Q: What does PBE+D3(BJ) give for neutral antisite As on the Al sublattice (As$_{Al}$) in Ga$_{5}$AlAs$_{6}$ [#146] (48-atom supercell)?
A: The largest spin moment on one atom is 0.000 μB.

Q: What does HSE06@PBE give for a (100)-oriented HfO$_{2}$ surface [#137] (8.8 Å thick film)?
A: The ionization potential is 6.22 eV.

Task: estimate the DFT (PBE) result for Ba2TiPbO6 [P4mm].
Answer: lattice constant a 5.854 Å, lattice constant c 4.355 Å, density 6.962 g/cm³, mean distance to the nearest neighbour 2.155 Å and mean distance from Ba to its 12 nearest neighbours 2.984 Å

Q: What does PBE+D3(BJ) give for Sn2TeS2Se [Cm]?
A: The volume is 25.4 Å³ per atom.

Experiment gives GaN (P63mc) a volume of 11.52 Å³/atom (diffraction).
Q: What does PET-OMat-S (machine-learned potential) give for cubic GaN?
A: The volume is 11.8 Å³ per atom.

Task: estimate the DFT (PBEsol) result for La substituting for Ba (La$_{Ba}$) in Ba$_{2}$CaWO$_{6}$ [#87] (site fraction 1/6) (remark: doubtful).
Answer: net spin moment of the cell 0.104 μB and largest spin moment on one atom 0.026 μB

In the lab, bulk SiC (3C, F-43m) shows a smallest direct gap of 6.0 eV (298 K).
Q: What does PBE+D3(BJ) give for a (10$\bar{1}$0)-oriented 2H-SiC surface (H-terminated 5.4 Å slab)?
A: The computed smallest direct gap is 3.483 eV.

Q: What does DFT (PBE) give for Mn substituting for Ni (Mn$_{Ni}$) (site 4 of 4) in Fe$_{3}$Pt$_{3}$Pd$_{2}$Ni$_{4}$ [#25] (25% Mn-doped)?
A: The lattice constant a is 3.763 Å, the lattice constant b is 3.801 Å, the lattice constant c is 11.31 Å, the mean distance from the doped site to its 12 nearest neighbours is 2.703 Å and the change in volume per atom is 1.740 %.

Q: What does DFT (PBEsol) give for Mo$_{5}$WRe$_{2}$ [#115]?
A: The density of states within about 0.4 eV of the Fermi level is 0.776 states/eV per atom and the energy of mixing from W3Re and Mo3Re in the Pm-3n structure is -2.642 meV/atom.

Q: What does DFT (PBEsol) give for Pt$_{2}$Pd$_{2}$GeSi$_{3}$ [#6]?
A: The formation energy is -0.64 eV per atom.

Q: What does optB86b-vdW give for a two-dimensional structure of NaTiWO$_{4}$ [#156] (layer number N = 1)?
A: The density of states within about 0.2 eV of the Fermi level is 0.464 states/eV per atom, the spin polarisation near the Fermi level is 40.26 % and the largest spin moment on one atom is 0.522 μB.

Q: What does Stillinger-Weber (force field) give for Zn7Hg2S3Te6 [Cm]?
A: The bulk modulus is 69 GPa.

Q: What does DFT (PBEsol) give for a (100) surface slab of GeSiN$_{2}$O (thickness: approx. 10 Å, indexing: ordered cell, substitution: Sb for outermost N)?
A: The electron affinity is 3.45 eV.

Task: estimate the DFT (PBE) result for Mg5Au [R32].
Answer: density of states within about 0.4 eV of the Fermi level 0.351 states/eV per atom

Task: estimate the DFT (PBEsol) result for a (11$\bar{2}$0)-oriented w-BN surface (6.4 Å thick film).
Answer: mean distance to the nearest neighbour 1.491 Å, distance between the film's outermost nuclei 5.011 Å and shortest distance between two atoms 1.413 Å

Task: estimate the HSE06@PBE result for a (010)-oriented GaAlS$_{3}$ surface [#8] (7.2 Å thick film).
Answer: computed band gap 2.46 eV

Task: estimate the PBE+D3(BJ) result for a (010)-oriented AgAl$_{3}$ surface [#12] (4.4 Å thick film).
Answer: surface energy 1.31 J/m²

Q: What does r2SCAN+SOC give for Pt$_{3}$CuAl$_{4}$ [#146] (remark: doubtful)?
A: The density of states within about 0.4 eV of the Fermi level is 0.216 states/eV per atom.

In the lab, AlGaO3 (alloy, R-3c) shows a band gap of 6.45 eV (film, XPS energy-loss onset).
Q: What does DFT (PBE) give for monoclinic AlGaO3 [C2/m]?
A: The computed band gap is 3.42 eV.

Task: estimate the optB88-vdW result for a (001)-oriented scheelite-type ZrGeO$_{4}$ surface (10.5 Å thick film) (remark: doubtful: it includes the strain energy of another functional's geometry).
Answer: surface energy 1.24 J/m²

Q: What does PBE+D3(BJ) give for a two-dimensional structure of LaYGeI$_{2}$ [#160] (layer number N = 1) (remark: doubtful)?
A: The ionization potential is 4.79 eV.

Q: What does MACE-MPA-0 (machine-learned potential) give for ErTlSeTe [#160]?
A: The formation energy is -1.23 eV per atom.

Task: estimate the PBE+D3(BJ) result for a two-dimensional structure of BiAsSeTe$_{2}$ [#160] (N = 3 layers).
Answer: mean distance to the nearest neighbour 2.912 Å, height between the outermost atoms 26.27 Å and mean spacing of the layers 9.673 Å

Task: estimate the r2SCAN meta-GGA result for Sn substituting for Ge (Sn$_{Ge}$) in WSiGe [#65] (25% Sn-doped).
Answer: density of states within about 0.4 eV of the Fermi level 0.156 states/eV per atom